Calculated properties

HSE06 run on CuPtPTe2 (Cmc21) finished: calculated bandgap = 0.00 eV
LDA run on Al3CuRh4 (Pmmm), P = 1.5 GPa finished: mean density of states in a window of roughly ±0.2 eV centred on E_F = 0.419 states/eV per atom
r²SCAN run on InAuNi (Imma), uniaxially strained by +0.8% along [010] finished: calculated bandgap = 0.00 eV
r²SCAN run on SrVNiAs2 (I-4m2) finished: compression modulus = 70 GPa
r²SCAN+SOC run on Ruddlesden-Popper Zr3Ba4S10 (I4/mmm), uniaxially strained by -3% along [110] finished: energy relative to the unstrained structure = 6.874 meV per atom, tension-positive uniaxial stress = -2.791 GPa
mBJ run on TlKC2O6 (R-3) (remark: doubtful) finished: harmonic average of the effective mass of holes over crystal directions = 3.917 m₀
PBEsol run on AlGaS2 (I4/mcm) finished: E_f = -0.74 eV/atom
MACE-MPA-0 (machine-learned potential) run on Mg2Y6N (Fm-3m), -0.8% biaxial strain in the (001) plane finished: energy relative to the unstrained structure = 0.602 meV per atom, average in-plane normal stress (+ tensile, − compressive) = -0.466 GPa
LDA run on Cr3Si-type PtMo3, P = 20 GPa finished: calculated bandgap = 0.00 eV [experimental value: PtMo3 (A15, Pm-3n) at ambient pressure: band gap 0 eV (a metal, no gap)]
MACE-MPA-0 (machine-learned potential) run on rock-salt NbN, in the HfN lattice finished: Voigt–Reuss–Hill shear modulus = 54.55 GPa, Young's modulus (Voigt–Reuss–Hill average) = 151.6 GPa, single-crystal elastic constant C11 = 438.0 GPa, single-crystal elastic constant C12 = 123.3 GPa, single-crystal elastic constant C44 = 21.71 GPa, Poisson's ratio (Hill) = 0.389 [experimental value: unstrained NbN (Fm-3m): shear modulus 165 GPa (Voigt average of elastic constants measured by neutron scattering), C11 608 GPa (295 K, neutron scattering), C12 134 GPa (295 K, neutron scattering), C44 117 GPa (295 K, neutron scattering), Poisson's ratio 0.26 (sound velocity); unstrained NbN (cubic, Fm-3m): Young's modulus 360 GPa (298 K)]
HSE06 run on AgScCa2S4 (P2/m), uniaxially strained by +2.4% along [100] finished: lattice parameter along the a axis = 6.837 Å, unit-cell parameter b = 3.902 Å, unit-cell edge length c = 6.807 Å, mass density = 3.511 g cm⁻³, average nearest-neighbor distance ⟨d_NN⟩ = 2.702 Å, minimum distance from Ca to its nearest neighbors = 2.769 Å
SevenNet-l3i5 (machine-learned potential) run on Ge5STe4 (R-3m) finished: single-crystal elastic constant C11 = 47.72 GPa, single-crystal elastic constant C12 = 68.42 GPa, single-crystal elastic constant C13 = 34.57 GPa, single-crystal elastic constant C33 = 65.52 GPa, single-crystal elastic constant C44 = -24.13 GPa